At the DFT (PBEsol) level, PbCd₃Te₄ (R3m) shows a heat of formation of -0.29 eV per atom.
According to optB88-vdW, PtCu₃Al₄ (P4/mmm) (remark: doubtful: it includes the strain energy of another functional's geometry) has a heat of formation of -0.36 eV per atom.
At the SevenNet-l3i5 (machine-learned potential) level, K₂ZrTaO₆ (Fm3̄m) shows a lowest optical-branch frequency at the BZ center (negative for an imaginary mode) of 118.7 cm⁻¹.
According to SevenNet-l3i5 (machine-learned potential), NdIrSb (I41md) has a lowest optical-branch frequency at the BZ center (negative for an imaginary mode) of 32.45 cm⁻¹.
At the hybrid DFT (HSE06) level, Ba2MgBi2 (Cmc21) (-1.6% uniaxial strain along [010]) shows a calculated E_g of 0.94 eV.
At the DFT (r2SCAN) level, BaSbAsO₆ (P312) shows a bulk modulus B of 109 GPa.
At the DFT (r2SCAN) level, ordered NbSe₀.₅S₀.₅ (Pmm2) (ordered Pmm2 structure with 50% unlike-atom pairs) shows a D(E) averaged from about 0.4 eV below to about 0.4 eV above E_F of 0.574 states/eV per atom and a total energy minus that of the Pmm2 configuration in which 25% of pairs are unlike of -31.75 meV per atom.
At the MACE-MPA-0 (machine-learned potential) level, Ti₄WCu₃ (P4/mmm) shows a V/N of 15.0 Å^3/atom.
At the PET-OMat-S (machine-learned potential) level, Eu₂MgZnAl₆ (C222) (+3% equibiaxial strain in (100)) shows a V/N of 22.6 Å^3/atom.
According to DFT (r2SCAN), Sc₅PSe₄ (I4/m) has a D(E) averaged from about 0.2 eV below to about 0.2 eV above E_F of 0.468 states/eV per atom.
At the DFT (r2SCAN) level, KYbBr₃ (Pm3̄m) (remark: 4f levels left out) shows a calculated E_g of 4.65 eV.
According to DFT (PBEsol), MnRuRhGa (R3m) has a net spin moment of 0.00 μ_B/atom.
When unstrained As2Te3 (amorphous) is measured, the optical gap is 0.82 eV (298 K, Tauc gap). At the TASK level, As₂Te₃ (R3̄c) (lattice fixed to that of Sb₂Te₃) shows a calculated E_g of 0.72 eV.
According to HISS, LuRuZn₄ (F4̄3m) has a V/N of 15.1 Å^3/atom.
According to SevenNet-0 (machine-learned potential), NbWCo₁₀ (P312) has a bulk modulus B of 218 GPa.
At the PET-OMat-S (machine-learned potential) level, CoAlSi (Pnma) shows a bulk modulus B of 132 GPa.
Experimentally, unstrained SnTe (Fm-3m) has a band gap of 0.2 eV. At the hybrid DFT (HSE06) level, SnTe (Pnma) (+1.6% equibiaxial strain in (100)) shows a calculated smallest direct gap of 0.999 eV.
According to r²SCAN+rVV10, TiZrVTe₆ (Cm) has a net spin moment of 0.20 μ_B/atom.
According to DFT (r2SCAN), Pb₄Mg₂Se₅Te (P3̄m1) has a calculated smallest direct gap of 0.814 eV.
In the lab, Ca2FeMoO6 (P21/c) shows an ordered moment of 4 μB (for Fe, neutron diffraction). According to DFT (PBEsol), Ca2FeMoO6 (Fm-3m) has a D(E) averaged from about 0.2 eV below to about 0.2 eV above E_F of 0.198 states/eV per atom, a degree of spin polarisation around E_F of -58.26 % and a max. atomic spin moment m_s of 3.679 μB.
According to rev-vdW-DF2, Hf₂PtS₂Se₄ (Cm) (uniaxial [001] strain of -1%) (remark: doubtful) has a directional harmonic mean hole mass ⟨1/m_h*⟩⁻¹ of 0.406 mₑ.
At the rVV10 level, CAl₄Br₆O (R3m) (lattice fixed to that of CAl₄Cl₆O) shows a mean nearest-neighbour (NN) spacing of 2.084 Å and an average distance from the Br site to its first coordination shell of 2.313 Å.
At the DFT (r2SCAN) level, MgCd₂SSe₂ (Imm2) shows a heat of formation of -1.03 eV per atom.
At the DFT (r2SCAN) level, SrY₄Se₅ (R3̄m) shows a heat of formation of -2.09 eV per atom.
At the vdW-DF3-opt1 level, Sc4PdPt2Ga (R-3m) (+1.5% uniaxial strain along [0001]) shows a D(E) averaged from about 0.2 eV below to about 0.2 eV above E_F of 0.606 states/eV per atom.
According to r²SCAN-L, Ag₂CoSiTe₄ (I4̄2m) has a D(E) averaged from about 0.2 eV below to about 0.2 eV above E_F of 0.310 states/eV per atom, a degree of spin polarisation around E_F of -75.12 % and a max. atomic spin moment m_s of 2.173 μB.
At the hybrid DFT (HSE06) level, ordered Mg₀.₂₅Zn₀.₇₅Se (P4̄m2) shows a calculated smallest direct gap of 2.599 eV and a directional harmonic mean hole mass ⟨1/m_h*⟩⁻¹ of 0.351 mₑ.
At the DFT (r2SCAN) level, InGa4P4Sb (Cm) (remark: doubtful) shows an electron effective mass m* of 0.25 mₑ.
At the DFT (r2SCAN) level, NbNi₂Si₂ (I4/mmm) shows a lattice parameter a of 3.587 Å, a length of lattice vector c of 9.917 Å, a calculated density of 6.934 g/cm3 and a mean nearest-neighbour (NN) spacing of 2.342 Å.
At the HSEsol level, Sc2Rh4PbAl (P4/mmm) shows a lowest optical-branch frequency at the BZ center (negative for an imaginary mode) of 111.9 cm⁻¹.
At the DFT (LDA) level, TeAsBr (C2/m) (lattice fixed to that of TeAsI) shows an electron effective mass m* of 0.27 mₑ.
According to AM05, V₂Al (Cmcm) has a D(E) averaged from about 0.2 eV below to about 0.2 eV above E_F of 0.894 states/eV per atom and a structural energy difference relative to the I4/mmm form of 31.87 meV per atom.